{"compound": "Li2TiF6", "space_group": "P42/mnm", "system": "-1% uniaxial strain along [100]", "method": "SevenNet-l3i5 (machine-learned potential)", "volume [Å³/atom]": 11.2, "observed": "unstrained Li2TiF6 (P42/mnm): volume = 10.64 Å³/atom (diffraction)"}
{"compound": "ordered MgS0.25Te0.75", "space_group": "P-4m2", "method": "r2SCAN", "volume [Å³/atom]": 30.5}
{"compound": "α-MnS", "space_group": "Fm-3m", "method": "PBE", "remark": "not the ground state", "volume [Å³/atom]": 16.5, "observed": "volume = 17.82 Å³/atom (diffraction)"}
{"compound": "ZrO2", "space_group": "P42/nmc", "system": "-0.75% biaxial strain in the (110) plane", "method": "PBEsol", "volume [Å³/atom]": 11.0, "observed": "unstrained ZrO2 (P42/nmc): volume = 11.16 Å³/atom (diffraction)"}
{"compound": "ScAlN2", "space_group": "P4/mmm", "method": "PET-OMat-S (machine-learned potential)", "volume [Å³/atom]": 10.2}
{"compound": "CrNbO4", "space_group": "Cmmm", "method": "PET-OMat-S (machine-learned potential)", "volume [Å³/atom]": 11.4}
{"compound": "ordered Sc0.6Al0.4N", "space_group": "C2/m", "method": "PBEsol", "volume [Å³/atom]": 10.1}
{"compound": "PbGe9", "space_group": "Imm2", "method": "PET-OMat-S (machine-learned potential)", "volume [Å³/atom]": 25.7}